Computed values

At the revTPSS level, SrBi2Nb2O9 (space group Cmc21) shows an E_form of -2.3 eV/atom.

At the revPBE level, V4O7 (space group P-1) shows a m_spin(V) of 1.29 μB.

At the vdW-DF-cx level, cubic BP shows an E_form of -0.5 eV/atom. Measurements on it find a formation enthalpy of -115 kJ/mol (give or take 0.024, from β-rhombohedral boron and white phosphorus, at 298 K, by fluorine combustion calorimetry).

According to PBE0, CoPS3 (space group C2/m) has a cell parameter a of 5.929 Å, a lattice constant b of 10.281 Å, a lattice constant c of 7.483 Å and a unit-cell angle β of 106.01 °. As measured, it has a = 5.895, b = 10.19 Å (monoclinic layered, single crystal, 160 K, single-crystal neutron diffraction, on the paper's own axes).

At the LAK level, huebnerite MnWO4 shows a calculated minimum direct energy gap of 2.31 eV.

According to vdW-DF-cx, Heusler Ru2MnGa has an E_form of -0.2 eV/atom.

According to vdW-DF-cx, tetragonal NaInTe2 (space group I4/mcm) has a cell parameter a of 8.237 Å and a lattice constant c of 7.162 Å. In the lab, it shows a = 8.33 Å.

At the BEEF-vdW level, orthorhombic YCu2 (space group Imma) shows a mean atomic volume of 18 Å3/atom. In experiments on it, the volume is 18.07 Å³/atom (diffraction).